{"compound": "ordered In0.5Al0.5Sb(110) slab", "space_group": "I-42d, no. 122", "system": "4.5 Å thick film", "method": "HSE06@PBE", "electron affinity (EA) [eV]": 3.46}
{"compound": "ordered Hf0.5Zr0.5N", "space_group": "Pmmn, no. 59", "method": "DFT-PBEsol", "formation energy from the elements [eV per atom]": -1.93}
{"compound": "Mn2RuPtP2", "space_group": "Pmn21, no. 31", "system": "Co_Mn center (3-fold site), dopant: Co, 12.5%", "method": "revPBE", "DOS within ~0.4 eV of EF [states/eV per atom]": 0.457, "degree of spin polarisation around EF [%]": -30.09, "net spin magnetic moment per cell [μB]": 22.58, "highest spin moment of any atom [μB]": 3.117}
{"compound": "CsRb3Pt2Cl12", "space_group": "P-4m2", "method": "DFT-PBE", "ε(0)": 7.0}
{"compound": "AgBiS2", "space_group": "R-3m, no. 166", "system": "neutral Vac_Ag center, 28-site supercell, all Δμ = 0 relative to the elemental phases", "method": "PET-OMat-S (machine-learned potential)", "defect formation energy [eV]": -0.08}
{"compound": "NbWSi4", "space_group": "Cmmm, no. 65", "method": "vdW-DF-cx", "DOS within ~0.2 eV of EF [states/eV per atom]": 0.256}
{"compound": "MoSSe", "space_group": "Cm, no. 8", "system": "2D slab, 1L", "method": "rev-vdW-DF2", "calculated E_gap [eV]": 1.56, "lab value": "MoSSe (P3m1): optical gap = 1.78 eV (film, 1 layer, 0 K, photoluminescence of the neutral exciton)"}
{"compound": "Hf2TiC3", "space_group": "Immm, no. 71", "method": "LAK", "DOS within ~0.4 eV of EF [states/eV per atom]": 0.124}
{"compound": "β-InSe", "space_group": "P63/mmc, no. 194", "method": "PET-OMat-S+D3(BJ) (machine-learned potential)", "remark": "without LO-TO splitting", "highest-frequency Γ mode without LO–TO splitting [cm^-1]": 221, "lab value": "highest zone-centre phonon = 227 cm⁻¹ (micro-Raman at room temperature)"}
{"compound": "PtSeS", "space_group": "P21/c, no. 14", "method": "DFT (LDA)", "mean atomic volume [Å³/atom]": 20.1}
{"compound": "NiCu6(100) slab", "space_group": "C2/m, no. 12", "system": "8.3 Å thick film", "method": "DFT-PBEsol", "DOS within ~0.2 eV of EF [states/eV per atom]": 0.426}
{"compound": "K2NiO2", "space_group": "I4/mmm, no. 139", "system": "H_O center, -1% biaxial strain in the (001) plane, 1/10 doping", "method": "PBE+U", "net spin magnetic moment per cell [μB]": 9, "highest spin moment of any atom [μB]": 1.401}
{"compound": "alpha-quartz SiO2(0001) slab", "space_group": "P3221, no. 154", "system": "5.5 Å thick film", "method": "HSE06@PBE", "calculated E_gap [eV]": 5.40, "lab value": "bulk SiO2 (quartz, P3121): band gap = 9.0 eV (approximate)"}
{"compound": "TiTaSi4", "space_group": "C2, no. 5", "method": "r²SCAN+SOC", "DOS within ~0.4 eV of EF [states/eV per atom]": 0.377}
{"compound": "1T-SnSe2", "space_group": "P-3m1, no. 164", "system": "2D slab, 1L", "method": "DFT-r2SCAN", "calculated lowest direct bandgap [eV]": 1.403, "lab value": "bulk SnSe2 (CdI2 type, P-3m1): smallest direct gap = 1.97 eV (single crystal, 77 K, allowed direct transitions, optical absorption edge)"}
{"compound": "ordered AlAs0.25P0.75", "space_group": "P-43m, no. 215", "method": "LAK", "Vickers hardness (empirical model) [GPa]": 8.168, "polycrystalline longitudinal sound velocity [km s⁻¹]": 7.692, "speed of sound (shear waves, polycrystal) [km s⁻¹]": 4.499, "Debye temperature ΘD from the average sound velocity [K]": 534.8}
{"compound": "Ti3Co3Si2Ge", "space_group": "P-6", "method": "DFT-PBE", "net spin moment [μB per atom]": 0.05}
{"compound": "Ti5CP4", "space_group": "C2/m, no. 12", "system": "neutral Vac_P center (site 1 of 2), 30-site supercell, all Δμ = 0 relative to the elemental phases", "method": "DFT-PBE", "remark": "doubtful: it includes the strain energy of another functional's geometry", "defect formation energy [eV]": 1.50}
{"compound": "ordered AlAs0.2P0.4Sb0.4", "space_group": "P1, no. 1", "method": "MACE-MPA-0 (machine-learned potential)", "formation energy from the elements [eV per atom]": -0.38}
{"compound": "BaYAs(100) slab", "space_group": "I4/mmm, no. 139", "system": "4.5 Å thick film", "method": "DFT-PBE", "E_surf [J m-2]": 0.30}
{"compound": "ordered Mg0.5Zn0.5S0.5Se0.5", "space_group": "P3m1, no. 156", "system": "neutral Mg_i center, supercell size: 48 atoms", "method": "vdW-DF-cx", "net spin magnetic moment per cell [μB]": 0.000, "highest spin moment of any atom [μB]": 0.000}
{"compound": "Ta2O5(010) slab", "space_group": "Cmmm, no. 65", "system": "19.5 Å thick film", "method": "SevenNet-l3i5 (machine-learned potential)", "E_surf [J m-2]": 0.66}
{"compound": "Cu2PtWO6", "space_group": "R-3", "system": "neutral Cu vacancy, 40-atom cell", "method": "DFT-PBEsol", "mean outward displacement of first-shell atoms from the defect site [Å]": 0.097, "max. displacement of host atoms [Å]": 0.099}
{"compound": "HfSiTe4", "space_group": "Cmc21", "system": "(110) surface, 7.6 Å film", "method": "DFT-PBE", "mean nearest-neighbor separation [Å]": 2.681, "distance between the top and bottom atomic planes of the slab [Å]": 7.400, "shortest interatomic distance [Å]": 2.503}